DFT results

We ran PET-OMat-S (machine-learned potential) on HfMoN2 (space group P4/mmm) and found that its mean atomic volume is 11.0 Å³/atom.

When HoSc3V4Si4 (space group Pm) is calculated with DFT (PBE), the mean atomic volume is 17.2 Å³/atom.

We ran optB88-vdW on AuCu3-type Sn3Y (space group Pm-3m, No. 221) and found that its mean atomic volume is 27.4 Å³/atom.

When TaNbC (space group P3m1) is calculated with RPBE, the mean atomic volume is 14.2 Å³/atom.

We ran MACE-MPA-0 (machine-learned potential) on NbZrSr2O6 (space group P4/mmm, No. 123) and found that its mean atomic volume is 14.2 Å³/atom.

When ordered W0.5Mo0.5GeSi (space group P4mm, No. 99) is calculated with SCAN, the mean atomic volume is 14.1 Å³/atom.

Experiment gives Se (P21/c) a volume of 28.47 Å³/atom (173 K, diffraction). When Se (space group Pm-3m, No. 221) is calculated with AM05, the mean atomic volume is 21.5 Å³/atom.

We ran PET-OMAD-S (machine-learned potential) on NbWTi2O8 (space group P2/m) (+2% biaxial strain in the (010) plane) and found that its mean atomic volume is 11.1 Å³/atom.

When G-phase Ni16Ti6Ge7 ((110) biaxial strain, ε = +1.2%) is calculated with PET-MAD-S 1.6 (machine-learned potential), the mean atomic volume is 12.6 Å³/atom.

Experimentally, unstrained AlSb (F-43m) has a volume of 28.86 Å³/atom (diffraction). We ran PBE+D3(BJ) on wurtzite AlSb ((0001) biaxial strain, ε = -1.5%) and found that its mean atomic volume is 28.6 Å³/atom.

Experimentally, unstrained WS2 (P63/mmc) has a volume of 17.68 Å³/atom (diffraction). We ran GFN1-xTB (tight binding) on WS2 (space group P6_3/mmc, No. 194) ((0001) biaxial strain, ε = +3.6%) and found that its mean atomic volume is 18.1 Å³/atom.

When FeNiBi2 (space group Cmmm) (+2.4% uniaxial strain along [100]) is calculated with DFT (PBEsol), the mean atomic volume is 19.7 Å³/atom.

We ran GFN1-xTB (tight binding) on ordered Sn0.2Si0.8C (space group R3m, No. 160) (under uniaxial strain of +0.8% in the [0001] direction) and found that its mean atomic volume is 11.7 Å³/atom.

We ran DFT (PBE) on Sn2CO (space group R-3m, No. 166) and found that its mean atomic volume is 15.5 Å³/atom.

We ran GFN1-xTB (tight binding) on ordered In0.75Ga0.25N (space group P3m1, No. 156) (under uniaxial strain of +0.8% in the [0001] direction) and found that its mean atomic volume is 16.2 Å³/atom.

When Zn2NCl (space group R3m) (-2% biaxial strain in the (0001) plane) is calculated with PBE+D3(BJ), the mean atomic volume is 16.0 Å³/atom.

When ordered Cd0.5Zn0.5Se (space group P-4m2, No. 115) is calculated with rev-vdW-DF2, the mean atomic volume is 26.5 Å³/atom.

When CuAgO (space group Cmme, No. 67) (under an applied pressure of 2.5 GPa) is calculated with DFT (PBEsol), the mean atomic volume is 13.7 Å³/atom.

When GeBiSbTe4 (space group P2, No. 3) ((001) biaxial strain, ε = -2.4%) is calculated with DFT (PBE), the mean atomic volume is 33.0 Å³/atom.

Experimentally, HfSiO4 (I41/amd) has a volume of 10.73 Å³/atom (diffraction). When HfSiO4 (space group Cmmm, No. 65) is calculated with DFT (PBE), the mean atomic volume is 10.4 Å³/atom.

Experiment gives TaC (Fm-3m) a volume of 11.04 Å³/atom (diffraction). When rock-salt TaC (space group Fm-3m, No. 225) is calculated with PET-OMat-S (machine-learned potential), the mean atomic volume is 11.2 Å³/atom.

When ordered Hf0.5Zr0.5As2 (space group Pmn2_1, No. 31) ((100) biaxial strain, ε = -1.5%) is calculated with DFT (LDA), the mean atomic volume is 17.8 Å³/atom.

When Pt5Pd4Fe2Mn (space group Pmm2, No. 25) is calculated with SevenNet-l3i5 (machine-learned potential), the mean atomic volume is 15.0 Å³/atom.

When SnCs2F6 (space group Fm-3m, No. 225) (under an applied pressure of 5 GPa) is calculated with SevenNet-0 (machine-learned potential), the mean atomic volume is 18.5 Å³/atom.